With HSE06, we obtain for Cu$_3$Zn$_2$Ge in R$\bar{3}$m, no. 166 (lattice fixed to that of Mg$_2$Cu$_3$Ge) a calculated bandgap of 0.00 eV.
With HSE12+SOC, we obtain for half-Heusler CuCdSb a calculated bandgap of 0.00 eV.
With PBEsol, we obtain for TaLuO$_4$ in Cmcm, no. 63 a calculated bandgap of 4.35 eV.
With GW (G0W0@r²SCAN), we obtain for Rb$_3$CsSb$_2$F$_{10}$ in Amm2, no. 38 a calculated bandgap of 7.92 eV.
Calculations on LuNbN2 in P63/mmc with LDA (remark: doubtful: the gap is so narrow that the bands may be crossed or inverted) yield a calculated bandgap of 0.03 eV.
Calculations on YLiS$_2$ in I4$_1$/amd, no. 141 ((001) plane strained biaxially by +0.8%) with HSE06 yield a calculated bandgap of 2.94 eV.
With r²SCAN, we obtain for RhSrF$_6$ in R$\bar{3}$, no. 148 (lattice fixed to that of CaRhF$_6$) a calculated bandgap of 0.33 eV.
With HSE06, we obtain for CaAg2Cu4 in I4/mmm a calculated bandgap of 0.00 eV.
With r²SCANh, we obtain for Cu$_2$LuLaO$_2$Se$_2$ in P4mm, no. 99 ((100) plane strained biaxially by -1%) a calculated bandgap of 2.16 eV.
Calculations on V$_2$Ca$_2$O$_7$ in P$\bar{1}$, no. 2 (+3% axial strain in the [010] direction) with HSE06 yield a calculated bandgap of 4.52 eV. Experimentally, unstrained V2Ca2O7 (P-1) has a band gap of 2.67 eV (powder, UV-visible absorption edge).
With TPSS, we obtain for SnSi$_7$ in P$\bar{4}$m2, no. 115 (biaxially strained by +1% in the (001) plane, cell otherwise fixed) a calculated bandgap of 0.33 eV.
With M06-SX, we obtain for Zn$_2$SCl$_2$ in P$\bar{3}$m1, no. 164 a calculated bandgap of 2.87 eV.
Calculations on Ru$_5$Nb in P$\bar{6}$2m, no. 189 with rev-vdW-DF2 yield a calculated bandgap of 0.00 eV.
With MN12-SX, we obtain for PtScMg in Cmcm, no. 63 (biaxially strained by -4.5% in the (001) plane, cell otherwise fixed) a calculated bandgap of 0.00 eV.
With LDA (VWN), we obtain for YLiCs$_2$I$_6$ in Fm$\bar{3}$m, no. 225 a calculated bandgap of 2.90 eV.
With LDA, we obtain for Al$_4$BAs$_3$Sb$_2$ in R3m, no. 160 a calculated bandgap of 0.00 eV.